DFT results

HSE06 gives TaPd2 (Immm) (-0.75% biaxial strain in the (100) plane) a mean atomic volume of 15.5 Å³/atom. Experiment gives unstrained TaPd2 (Immm) a volume of 15.36 Å³/atom (diffraction).
PBEsol gives LiZrPtGa (F4̄3m, #216) a mean atomic volume of 15.4 Å³/atom.
r²SCAN predicts that InAlO₃ (R3m, #160) (external pressure of 12 GPa) has a mean atomic volume of 10.3 Å³/atom.
HISS predicts that Au₂Al (P6̄2m, #189) has a mean atomic volume of 16.4 Å³/atom.
PBEsol gives Ca₃SiO₅ (P4̄3m, #215) a mean atomic volume of 13.5 Å³/atom. Measurements on Ca3SiO5 (Cm) find a volume of 13.36 Å³/atom (diffraction).
TM predicts that MgGa2Se4 (P-42m) has a mean atomic volume of 24.8 Å³/atom.
r²SCAN predicts that Ag₂ZnSiTe₄ (I4̄2m, #121) has a mean atomic volume of 30.0 Å³/atom.
vdW-DF-cx gives Pd₃B (P6₃22, #182) a mean atomic volume of 13.1 Å³/atom. As measured, Pd3B (Pnma) has a volume of 12.49 Å³/atom (diffraction).
LDA+U gives V4SnB2Se (P-6m2) a mean atomic volume of 12.9 Å³/atom.
MACE-MPA-0 (machine-learned potential) predicts that BaTaO3 (P4/mmm) has a mean atomic volume of 14.1 Å³/atom.
PBEsol predicts that chalcopyrite ZnSiP₂ has a mean atomic volume of 18.7 Å³/atom.
PET-OMat-S (machine-learned potential) gives TaNiGa (F4̄3m, #216) ((001) in-plane biaxial strain of +1%) a mean atomic volume of 16.0 Å³/atom.
MS0 predicts that Zr₂InN (R3̄m, #166) has a mean atomic volume of 17.4 Å³/atom.
SCAN predicts that NaLuO₂ (P6₃/mmc, #194) (external pressure of 2 GPa) has a mean atomic volume of 12.9 Å³/atom.
HSE06 predicts that CaRuO₄ (I4₁/a, #88) ((001) in-plane biaxial strain of -0.5%) has a mean atomic volume of 13.0 Å³/atom.
HSE06 predicts that CdInAsS (R3m, #160) (-1.5% [0001] uniaxial strain) has a mean atomic volume of 26.9 Å³/atom.